Calculations on orthorhombic Mo2WNi (space group Cmm2, #35) (uniaxial strain ε = +1.6% along [100]) with DFT-PBEsol yield a length of lattice vector a of 3.270 angstrom, a b lattice parameter of 4.193 angstrom, a c-axis lattice parameter of 8.330 angstrom, a mass density of 12.63 g/cc, a mean nearest-neighbour (NN) spacing of 2.561 angstrom and a shortest Ni–neighbor distance in the first coordination shell of 2.526 angstrom. With PBE+U, we obtain for monoclinic PtGd2MgO6 (space group P21/c, #14) a length of lattice vector a of 5.416 angstrom, a b lattice parameter of 5.744 angstrom, a c-axis lattice parameter of 9.452 angstrom and a lattice parameter β (conventional cell) of 124.5 deg. With DFT-PBEsol, we obtain for MnP-type NiSi (space group Pnma, #62) (-0.8% biaxial strain parallel to (001)) a length of lattice vector a of 5.048 angstrom, a b lattice parameter of 3.352 angstrom, a c-axis lattice parameter of 5.564 angstrom, a mass density of 6.122 g/cc, a mean nearest-neighbour (NN) spacing of 2.261 angstrom and a shortest Si–neighbor distance in the first coordination shell of 2.261 angstrom. In experiments on NiSi (orthorhombic Pnma), a = 5.178, b = 3.331 Å (Pnma setting, powder XRD, on the paper's own axes). In experiments on unstrained NiSi (B31 (MnP type), Pnma), the density is 5.86 g/cm³. With PBE+D3(BJ), we obtain for trigonal Re4S5SeTe2 (space group P3m1, #156) (at a pressure of 2 GPa) a length of lattice vector a of 3.168 angstrom, a c-axis lattice parameter of 24.82 angstrom, a mass density of 9.535 g/cc and a mean nearest-neighbour (NN) spacing of 2.450 angstrom. With DFT-PBE, we obtain for monoclinic AlCo (space group C2/m, #12) (-2% biaxial strain parallel to (010)) a length of lattice vector a of 8.305 angstrom, a b lattice parameter of 3.917 angstrom, a c-axis lattice parameter of 4.856 angstrom, a mass density of 6.025 g/cc, a mean nearest-neighbour (NN) spacing of 2.417 angstrom and a shortest Co–neighbor distance in the first coordination shell of 2.413 angstrom. Experimentally, unstrained AlCo (Pm-3m) has a density of 6.04 g/cm³. Calculations on orthorhombic W3MoS8 (space group Imm2, #44) (uniaxial strain ε = +2.4% along [001]) with PBE+D3(BJ) yield a length of lattice vector a of 3.138 angstrom, a b lattice parameter of 24.14 angstrom, a c-axis lattice parameter of 5.592 angstrom, a mass density of 7.086 g/cc, a mean nearest-neighbour (NN) spacing of 2.405 angstrom and a shortest Mo–neighbor distance in the first coordination shell of 2.401 angstrom. Calculations on cubic HfNF (space group F-43m, #216) (uniaxial strain ε = -1.2% along [111]) with DFT-PBEsol yield a length of lattice vector a of 5.123 angstrom, a mass density of 10.45 g/cc, a mean nearest-neighbour (NN) spacing of 2.197 angstrom, a shortest Hf–neighbor distance in the first coordination shell of 2.187 angstrom, a longest Hf bond length in the first coordination shell of 2.228 angstrom and an average Poisson strain of 0.488 %. With DFT-PBE, we obtain for tetragonal FeErC4 (space group I4/mmm, #139) a length of lattice vector a of 7.200 angstrom and a c-axis lattice parameter of 8.421 angstrom.